CsRbHOCl in #1 by hybrid DFT (HSE06) (remark: doubtful: the cell may not be fully relaxed; without LO-TO splitting) → highest-frequency Γ mode without LO–TO splitting 3846 1/cm
B2Al4Sb5As in #156 by hybrid DFT (HSE06) (remark: without LO-TO splitting) → highest-frequency Γ mode without LO–TO splitting 607 1/cm
YClBr2 in C2/m by r²SCAN+D3(BJ) (remark: without LO-TO splitting) → highest-frequency Γ mode without LO–TO splitting 262 1/cm
Rh-Pt-Ni-Al compound Rh2PtNiAl4 in #166, +4.5% shear, axes [1-100] and [0001] by DFT (PBEsol) (remark: without LO-TO splitting) → highest-frequency Γ mode without LO–TO splitting 347 1/cm
Ba-Pt-Au compound BaPtAu4 in #65, P = 1 GPa by DFT (PBEsol) (remark: without LO-TO splitting) → highest-frequency Γ mode without LO–TO splitting 184 1/cm
Mn-Fe compound MnFe3 in #221 by hybrid DFT (HSE06) (remark: without LO-TO splitting) → highest-frequency Γ mode without LO–TO splitting 289 1/cm
Ni-Cu-Al compound NiCuAl2 in #156 by hybrid DFT (HSE06) (remark: without LO-TO splitting) → highest-frequency Γ mode without LO–TO splitting 359 1/cm
BaCaGa4O8 (barium calcium gallium oxide) in #44, P = 10 GPa by DFT (PBEsol) (remark: without LO-TO splitting) → highest-frequency Γ mode without LO–TO splitting 795 1/cm
InGa2AlSb4 (indium gallium aluminum antimonide) in #156 by PET-MAD-S 1.6 (machine-learned potential) (remark: without LO-TO splitting) → highest-frequency Γ mode without LO–TO splitting 316 1/cm
Cd3Zn3S2Se4 in #156, uniaxial strain ε = -0.8% along [1-100] by DFT (PBEsol) (remark: without LO-TO splitting) → highest-frequency Γ mode without LO–TO splitting 317 1/cm
W3Mo5 in P4/mmm, on the lattice of W3Cr5 by DFT (PBEsol) (remark: without LO-TO splitting) → highest-frequency Γ mode without LO–TO splitting 321 1/cm
Cs2PdF6 in P-3m1 by DFT (PBEsol) (remark: without LO-TO splitting) → highest-frequency Γ mode without LO–TO splitting 570 1/cm
Lu-W-Mo compound Lu2WMo in #99 by PET-OMat-S (machine-learned potential) (remark: without LO-TO splitting) → highest-frequency Γ mode without LO–TO splitting 224 1/cm
BaMg3Se4 (barium magnesium selenide) in #194 by DFT (PBEsol) (remark: without LO-TO splitting) → highest-frequency Γ mode without LO–TO splitting 302 1/cm
beta-WB, uniaxial strain ε = -0.5% along [001] by DFT (PBEsol) (remark: without LO-TO splitting) → highest-frequency Γ mode without LO–TO splitting 690 1/cm
V3B4 (vanadium boride) in #71, uniaxial strain ε = +2% along [100] by PET-OMat-S (machine-learned potential) (remark: without LO-TO splitting) → highest-frequency Γ mode without LO–TO splitting 880 1/cm
K2Li4BiSb (potassium lithium bismuth antimonide) in #25, uniaxial strain ε = -1.5% along [001] by hybrid DFT (HSE06) (remark: without LO-TO splitting) → highest-frequency Γ mode without LO–TO splitting 393 1/cm
Ni-Au-Sn compound Ni2AuSn2 in #156, P = 6 GPa by MACE-MPA-0 (machine-learned potential) (remark: without LO-TO splitting) → highest-frequency Γ mode without LO–TO splitting 241 1/cm
Ir-Rh-Cd-Al compound IrRhCdAl in #216 by DFT (r2SCAN) (remark: without LO-TO splitting) → highest-frequency Γ mode without LO–TO splitting 257 1/cm
HOF in #19 by optB88-vdW (remark: without LO-TO splitting) → highest-frequency Γ mode without LO–TO splitting 2988 1/cm
CdHg5S4Te2 in #156 by SevenNet-0 (machine-learned potential) (remark: without LO-TO splitting) → highest-frequency Γ mode without LO–TO splitting 256 1/cm
PbTiF6 in Fm-3m, -1.5% uniaxial strain along [001] by DFT (PBEsol) (remark: without LO-TO splitting) → highest-frequency Γ mode without LO–TO splitting 631 1/cm
chalcopyrite ZnSnAs2, under biaxial strain of -0.5% in the (001) plane by DFT (r2SCAN) (remark: without LO-TO splitting) → highest-frequency Γ mode without LO–TO splitting 239 1/cm
Pb3SeTe2 in P-3m1 by DFT (r2SCAN) (remark: without LO-TO splitting) → highest-frequency Γ mode without LO–TO splitting 131 1/cm
AgBi3S6 (silver bismuth sulfide) in #2 by DFT (r2SCAN) (remark: without LO-TO splitting) → highest-frequency Γ mode without LO–TO splitting 325 1/cm
Au-Cu compound Au3Cu in #221, uniaxial strain ε = -4.5% along [111] by PET-OMAD-S (machine-learned potential) (remark: without LO-TO splitting) → highest-frequency Γ mode without LO–TO splitting 179 1/cm
NiSi2 (nickel silicide) in #225, under biaxial strain of +2.4% in the (111) plane by DFT (PBEsol) (remark: without LO-TO splitting) → highest-frequency Γ mode without LO–TO splitting 332 1/cm
MgPdO3 (magnesium palladium oxide) in #182 by DFT (r2SCAN) (remark: without LO-TO splitting) → highest-frequency Γ mode without LO–TO splitting 616 1/cm
Li2NaInI4 (lithium sodium indium iodide) in #10 by DFT (PBEsol) (remark: without LO-TO splitting) → highest-frequency Γ mode without LO–TO splitting 228 1/cm
Mo-Co-Ni compound Mo2Co3Ni in #187 by DFT (r2SCAN) (remark: doubtful; without LO-TO splitting) → highest-frequency Γ mode without LO–TO splitting 272 1/cm
Rh-In compound Rh2In3 in #164, under uniaxial strain of -2.4% in the [0001] direction, other dimensions fixed by DFT (PBEsol) (remark: without LO-TO splitting) → highest-frequency Γ mode without LO–TO splitting 229 1/cm
SiO2 in #20, uniaxial strain ε = +1.5% along [001] by r²SCAN+D3(BJ) (remark: without LO-TO splitting) → highest-frequency Γ mode without LO–TO splitting 1259 1/cm; vs measured: unstrained SiO2 (P42/mnm): highest zone-centre phonon 966.2 cm⁻¹ (Raman)